First-principles data

crystal  symmetry  system  method  remark  result  experiment
Sr3TiAl2O9  P-3m1, trigonal  (0001) biaxial strain, ε = -1%  vdW-DF-cx  -  calculated VBM–CBM gap 0.00 eV  -
Zn3IrSn8  Pm-3m  -  PBEsol  -  formation enthalpy -0.02 eV atom⁻¹  -
AuPS2  Pm, monoclinic  under biaxial strain of +2% in the (100) plane, other dimensions fixed  rVV10  without LO-TO splitting  highest-frequency Γ mode without LO–TO splitting 544 cm⁻¹  -
PtRh2Al4  Cmmm, orthorhombic  -  PBEsol  without LO-TO splitting  highest-frequency Γ mode without LO–TO splitting 381 cm⁻¹  -
PtGe  C2/m, monoclinic  under an applied pressure of 2 GPa  HSE12  -  volume 17.6 Å³/atom  PtGe (Pnma) at ambient pressure: volume = 16.14 Å³/atom (diffraction)
Mg3Zn3S2Se2Te2  P1, triclinic  -  r2SCAN  -  maximum phonon frequency at Γ (simulation cell) 350.9 cm⁻¹; Zn3SSeTe–Mg3SSeTe mixing energy (Cm endmembers as reference) 21.31 meV atom⁻¹  -
1T-NbTe2  P-3m1  +1.5% uniaxial strain along [11-20]  rVV10  -  volume 28.1 Å³/atom  unstrained NbTe2 (C2/m): volume = 26.20 Å³/atom (diffraction)
CdZn3O4  P-43m, cubic  -  PET-OMAD-S (machine-learned potential)  -  frequency of the lowest Γ-point optical mode (negative values denote imaginary frequencies) 96.94 cm⁻¹; lattice thermal conductivity at 300 K, averaged over x, y and z 16.41 W/(m K); isotropic average of the lattice thermal conductivity tensor at 300 K in the absence of isotopic disorder 17.54 W/(m K)  -
Hf2TaN3  Immm, orthorhombic  -  r2SCAN  without LO-TO splitting  highest-frequency Γ mode without LO–TO splitting 559 cm⁻¹  -
ZrTiSi  I4/mmm, tetragonal  under biaxial strain of +2.4% in the (001) plane, other dimensions fixed  r2SCAN  without LO-TO splitting  highest-frequency Γ mode without LO–TO splitting 323 cm⁻¹  -
Hf2VPt  Fm-3m, cubic  -  HSEsol  -  calculated VBM–CBM gap 0.00 eV  -
AgBrCl  P21/m, monoclinic  -  rVV10  -  volume 26.3 Å³/atom  -
HfTi2C3  P3m1, trigonal  -  MACE-MPA-0 (machine-learned potential)  -  frequency of the lowest Γ-point optical mode (negative values denote imaginary frequencies) 83.26 cm⁻¹  -
IrAl3  P-3m1, trigonal  -  revTPSS  -  volume 15.1 Å³/atom  -
Hf2V3Co  R-3m, rhombohedral  -  r2SCAN  without LO-TO splitting  highest-frequency Γ mode without LO–TO splitting 329 cm⁻¹  -
Y3Sc2In2N7  R-3m, rhombohedral  -  PBEsol  -  harmonic average of the effective mass of holes over crystal directions 0.414 m_e; Voigt–Reuss–Hill shear modulus 108.0 GPa; Young's modulus E in the Hill approximation 270.5 GPa; C11 348.9 GPa; C12 108.7 GPa  -